DFT results

| crystal | space group | theory | volume [A^3/atom] | observed |
|---|---|---|---|---|
| CrN | P-6m2 | r2SCAN | 8.0 | CrN (Fm-3m): volume = 8.92 Å³/atom (diffraction) |